First-principles data

Compound & Space group & System & Theory & Remark & Result & measured \\
\hline
Cu2NiSn & Cmcm & (001) slab, 8.7 Å film & r²SCAN & doubtful: it includes the strain energy of another functional's geometry & E_surf 1.20 J/m^2 & - \\
In3Se2S & Cm & two-dimensional crystal, 1 layer & PBE+D3(BJ) & - & cleavage energy E_cl 0.31 J/m^2 & - \\
Na4RuIrO6 & C2 & - & GGA-PBE & - & cell volume per atom 11.6 A^3/atom & - \\
C54 titanium disilicide & - & (001) slab, 8.5 Å film & GGA-PBE & - & electronic density of states near the Fermi level (within about 0.2 eV) 0.759 states/eV per atom & - \\
Au3Ag2 & Immm & (001) slab, 21.5 Å film & GGA-PBEsol & - & electronic density of states near the Fermi level (within about 0.2 eV) 0.271 states/eV per atom & - \\
Bi3SbSe3Te3 & Pm & two-dimensional crystal, 2 layers & PBE+D3(BJ) & - & hole eff. mass (directional harmonic avg.) 0.305 m_0 & - \\
InGaAlP3 & Imm2 & (010) surface, 6.0 Å film & GGA-PBE & - & average nearest-neighbour interatomic distance 2.410 Å; vertical distance between the film's topmost and bottommost nuclei 4.546 Å; minimum distance between any two atoms 2.356 Å & - \\
hexagonal GaTe & P63/mmc & - & PBE+D3(BJ) & doubtful: the gap is so narrow that the bands may be crossed or inverted & calculated minimum vertical band gap 0.554 eV & GaTe (P63/mmc): smallest direct gap 1.45 eV (film, optical transmission) \\
PtPdTe2S2 & Pm & - & PBE+D3(BJ) & - & electronic density of states near the Fermi level (within about 0.4 eV) 0.354 states/eV per atom & - \\
dimolybdenum carbide & Pbcn & (001) slab, 5.2 Å film & GGA-PBE & - & average nearest-neighbour interatomic distance 2.043 Å; vertical distance between the film's topmost and bottommost nuclei 3.357 Å; minimum distance between any two atoms 2.037 Å & - \\
cubic boron phosphide & - & (110) slab, 11.3 Å film & r2SCAN+D4 & - & E_vac − E_VBM 5.74 eV & - \\
MgZn3O4 & Pm & - & GGA-PBEsol & doubtful & average ε_∞ 4.378; zero-frequency electronic refractive index (directional average) 2.092 & - \\